Calculated properties

We ran r2SCAN+D3(BJ) on a nanosheet of monoclinic S₆SnTaV in Cm (1L nanosheet) and found that its calculated energy band gap is 0.0 eV.
We ran HSE06+D3(BJ) on Nb3VS8 in Imm2 and found that its calculated energy band gap is 0.0 eV.
We ran PBEsol on hexagonal CuIn₃La₃Rh₂ in P-62m and found that its calculated energy band gap is 0.0 eV.
When monoclinic zirconium ditelluride (ZrTe₂) in C2/m is calculated with PBEsol, the calculated energy band gap is 0.0 eV.
We ran HSE06 on the (11-20) surface of rhombohedral ordered Mg₀.₂₅Hg₀.₇₅S₀.₇₅Se₀.₂₅ in R3m (film 10.4 angstroms in thickness) and found that its calculated energy band gap is 1.6 eV.
We ran ωB97X on SiGeS2 in C2 and found that its calculated energy band gap is 5.3 eV.
When the (1 0 1) surface of tetragonal Br₂Cl₄Rb₂Zr in I4/m (film 11.9 angstroms in thickness) is calculated with PBEsol, the calculated energy band gap is 3.2 eV. Experiment gives bulk Br2Cl4Rb2Zr (alloy, Fm-3m) an optical gap of 3.78 eV (optical band gap).
When the (0 0 1) surface of orthorhombic Pb₃SeTe₂ in Immm (film 20.1 angstroms in thickness) is calculated with WC, the calculated energy band gap is 0.2 eV.
When a (101)-oriented slab of CaLa₂O₂ (thickness ≈ 12 Å, indices referred to the ordered cell) is calculated with r2SCAN, the calculated energy band gap is 0.0 eV.
When the (11-20) surface of rhombohedral AgPtRu₂ in R3m (film 8.1 angstroms in thickness) is calculated with HSE06, the calculated energy band gap is 0.0 eV.
We ran HSE06 on the (1 0 0) surface of tetragonal Ag₂Pd₅Sc in I4/mmm (film 9.9 angstroms in thickness) and found that its calculated energy band gap is 0.0 eV.
When the (1 0 0) surface of tetragonal B₃N₂P in I-4m2 (film 6.9 angstroms in thickness) is calculated with r2SCAN+D3(BJ)-ATM, the calculated energy band gap is 0.2 eV.
When Pb2GeO4 in Pmc21 is calculated with HSE06, the calculated energy band gap is 1.1 eV.
When La2Ni3PtSi2Ge2 in I212121 is calculated with HISS, the calculated energy band gap is 0.0 eV.
When the (1 1 0) surface of tetragonal Hf₄RuZn₃ in P4/mmm (film 6.9 angstroms in thickness) is calculated with HSE06, the calculated energy band gap is 0.0 eV.
When L21 Ru₂SiTi is calculated with HISS+SOC, the calculated energy band gap is 1.0 eV. In the lab, it shows a band gap of 0.24 eV (polycrystal).
We ran TPSS on tetragonal Nb₂Si in I4/mcm and found that its calculated energy band gap is 0.0 eV.
When Mg2Cd3S2Se3 in Cm is calculated with MS-B86bl, the calculated energy band gap is 1.6 eV.
We ran HSE06 on the (0 1 0) surface of orthorhombic Cr₂V₃W₃ in Immm (film 10.7 angstroms in thickness) and found that its calculated energy band gap is 0.0 eV.
When monoclinic Ag₄Ge₂La₃Sn₂ in C2/m is calculated with PBEsol (remark: doubtful: it relaxed to a cell whose proportions differ from the given one's by over 8%), the calculated energy band gap is 0.0 eV.
We ran HSE06 on the (0 1 0) surface of orthorhombic Hf₃Se in Cmcm (film 10.2 angstroms in thickness) and found that its calculated energy band gap is 0.0 eV.
When the (1 0 0) surface of monoclinic ordered Mn₂Ga₀.₅Al₂.₅ in C2/m (film 5.9 angstroms in thickness) is calculated with HSE06, the calculated energy band gap is 0.0 eV.
We ran HSE06 on the (11-20) surface of AlB2 in P6/mmm (6.0 Å film) and found that its calculated energy band gap is 0.0 eV.
We ran HSE06 on a (10-10)-oriented slab of cadmium oxide (CdO) (~13 Å thick, outermost O replaced by Se) and found that its calculated energy band gap is 0.0 eV.
We ran HSE06 on monoclinic Cu₂GeSe₃TeZn in Cm and found that its calculated energy band gap is 0.7 eV.
When the (1 0 1) surface of tetragonal CoIrTa₄ in P4/mcc (film 5.9 angstroms in thickness) is calculated with HSE06, the calculated energy band gap is 0.0 eV.
We ran AM05 on the (010) surface of Zr3C2O in C2/m (14.7 Å film) and found that its calculated energy band gap is 0.0 eV.
We ran HSEsol on the (0 1 0) surface of orthorhombic InN₆Sc₂Y₃ in Cmmm (film 21.3 angstroms in thickness) and found that its calculated energy band gap is 1.3 eV.
When the (1 0 0) surface of tetragonal Nb₇Ti in I4/mmm (film 6.9 angstroms in thickness) is calculated with HSE06, the calculated energy band gap is 0.0 eV. When bulk Nb0.875Ti0.125 (alloy, Im-3m) is measured, the band gap is 0 eV (a metal, no gap).
When a sheet of Hf2SnS6 in P-31m (1 layer) is calculated with rVV10, the calculated energy band gap is 0.8 eV.
When orthorhombic Cu₂Se₂SnTe₂Zn in Fmm2 is calculated with PBEsol, the calculated energy band gap is 0.0 eV.
We ran GAM on tetragonal In₃PdSc₄ in P4/mmm and found that its calculated energy band gap is 0.0 eV.